DFT results

Formula, Symmetry, System, Theory, Remark, Result, experiment
SrSnGeO5, C2/c, "In_Ge defect, sublattice concentration 1/4", vdW-DF, doubtful: it includes the strain energy of another functional's geometry, energy of substitution 2.51 eV, -
Nb4Mn3Fe, Pmmm, "V_Nb^{×} defect (next to 8 Mn), periodic cell with 32 atoms", r2SCAN, doubtful, D(E) averaged from about 0.4 eV below to about 0.4 eV above E_F 0.656 states/eV per atom; electron spin polarization in an energy window around E_F 32.92 %; total spin moment per cell 1.011 μ_B; largest atomic spin magnetic moment 1.530 μ_B, -
WSnS4, Pmmn, "sheet, 1-layer slab", rVV10, -, energy of cleavage 0.44 J/m², -
Hf3Ti2S2Se8, C2/m, "sheet, 2-layer-thick film", r2SCAN+D3(BJ)-ATM, -, ionisation energy 5.74 eV, -
3R-copper indium oxide, -, "Nb_In defect, with 25% niobium", TASK, "doubtful: the moment doesn't fit the electron count, so bands are partly filled on this k-mesh", total spin moment per cell 1.847 μ_B; largest atomic spin magnetic moment 1.347 μ_B, -
Ti2Mo3Si3, Ibam, "(100) facet, slab thickness = 9.6 Å", LDA, -, D(E) averaged from about 0.2 eV below to about 0.2 eV above E_F 0.949 states/eV per atom, -
Sc2Pt3Sn, P-3m1, "(10-10) facet, slab thickness = 4.0 Å", HSE06, -, calculated bandgap energy 0.00 eV, -
YZr2N3, I4/mmm, "(001) surface, 7.0 Å film", optB86b-vdW, doubtful, electron work function 2.74 eV, -
Ni3AsS, -, "(010) film, about 13 Å thick (on the ordered crystal's own axes), with O for the outermost S", PBEsol, -, electron work function 4.94 eV, -
Pt2Pd5Al, Pbam, "V_Pt^{×} defect, periodic cell with 32 atoms", r2SCAN+SOC, -, D(E) averaged from about 0.4 eV below to about 0.4 eV above E_F 0.938 states/eV per atom, -
Sn4Si4C3Ge5, P1, -, r2SCAN, -, cell parameter a 3.797 angstrom; lattice constant b 8.586 angstrom; cell length c 10.14 angstrom, -
Rb2Sb2Al2O7, P-3m1, "F substituting for O (5-fold site), 1 in 14", PBE0, -, calculated HOMO-LUMO energy gap ΔE_HL 2.247 eV; total spin moment per cell 1 μ_B; largest atomic spin magnetic moment 0.501 μ_B, -
K2ZnPo2, Ibam, "neutral K vacancy, 30-atom cell, from the pure elements", LDA, doubtful: it includes the strain energy of another functional's geometry, formation enthalpy 2.70 eV, -
FeB4, Pnnm, "(010) surface, 5.3 Å film", LDA, -, net spin moment 0.10 μB per atom, -
CsSnS3, P-1, "(110) facet, slab thickness = 14.4 Å", HISS, -, calculated bandgap energy 3.48 eV, "bulk CsSnS3 (triclinic, P-1): band gap 2.44 eV"
Sn2GeSe3, P3m1, "(11-20) surface, 4.1 Å film", HSE06, -, surface energy γ 0.11 J/m², -
MgSc4Cu5, P4/mmm, "neutral Sc vacancy (site 1 of 2), 40-atom cell", r2SCAN, -, average outward displacement of the defect's nearest neighbors -0.076 angstrom; maximum displacement of a host atom from its unrelaxed position 0.580 angstrom, -
In3Ga3S2Te4, Cm, "Zn substituting for Ga (site 2 of 3), 1 in 9", HSE06+D3(BJ), doubtful: it includes the strain energy of another functional's geometry, energy of substitution 0.98 eV, -
Sr2FeTaO6, P21/c, "(010) facet, slab thickness = 5.6 Å", HSE06, not the ground state, calculated bandgap energy 3.19 eV, "Sr2FeTaO6 (alloy, Pnma): band gap 2.08 eV (nanostructure, diffuse reflectance)"
Ba3SrIr8Cu2Sb6, Fmm2, -, r2SCAN, -, D(E) averaged from about 0.4 eV below to about 0.4 eV above E_F 0.543 states/eV per atom; enthalpy of mixing ΔH_mix from the P-4m2 end members Sr2Ir4CuSb3 and Ba2Ir4CuSb3 0.923 meV atom⁻¹, -
FrK2F3, P-3m1, -, HSE06, -, calculated widest gap in the density of states around E_F 7.076 eV; calculated HOMO-LUMO energy gap ΔE_HL 7.076 eV, -
SrAl2Te4, P4/nbm, "(100) facet, slab thickness = 12.3 Å", HSE06, -, "calculated direct gap E_g,dir 2.619 eV", -
Ag2Cu3In, P3m1, "V_Cu^{×} defect (site 3 of 6), vs. pure elements, 48 atoms/cell", SG4, doubtful: it includes the strain energy of another functional's geometry, formation enthalpy 0.94 eV, -
Hf2VPtSe6Te2, Pm, -, optB88-vdW, -, D(E) averaged from about 0.4 eV below to about 0.4 eV above E_F 0.402 states/eV per atom; electron spin polarization in an energy window around E_F 56.81 %; largest atomic spin magnetic moment 1.512 μ_B, -
Mo5Cr3N8, P3m1, -, r2SCAN, -, D(E) averaged from about 0.4 eV below to about 0.4 eV above E_F 0.530 states/eV per atom, -
MoSi2-type Ti2Pd, I4/mmm, "Cd substituting for Ti, 1 in 18", PBEsol, -, energy of substitution 0.86 eV, -
Sn2Si6C7Ge, Cm, "V_Si^{×} defect (site 3 of 6), periodic cell with 32 atoms", r2SCAN, "doubtful: the cell, or its vacuum, may be too small for this result", D(E) averaged from about 0.4 eV below to about 0.4 eV above E_F 0.199 states/eV per atom, -
LaRhSi2, P21/m, "(010) surface, 8.2 Å film", r2SCAN+SOC, -, D(E) averaged from about 0.2 eV below to about 0.2 eV above E_F 0.561 states/eV per atom, -
molybdenum diarsenide, C2/m, "(010) facet, slab thickness = 6.6 Å", HSE06, doubtful: it includes the strain energy of another functional's geometry, surface energy γ 1.61 J/m², -
HfAs, R3m, "neutral Hf vacancy (site 1 of 2), 28-atom cell", r2SCAN, -, D(E) averaged from about 0.4 eV below to about 0.4 eV above E_F 0.376 states/eV per atom, -
Hf2Ir, I4/mmm, "(001) facet, slab thickness = 20.8 Å", PBEsol, -, D(E) averaged from about 0.2 eV below to about 0.2 eV above E_F 0.776 states/eV per atom, -
Hf4ZrS10, P-3m1, "Ta_Hf defect (site 2 of 2), sublattice concentration 1/12", r2SCAN+D3(BJ), "doubtful: the moment doesn't fit the electron count, so bands are partly filled on this k-mesh", total spin moment per cell 0.622 μ_B; largest atomic spin magnetic moment 0.239 μ_B, -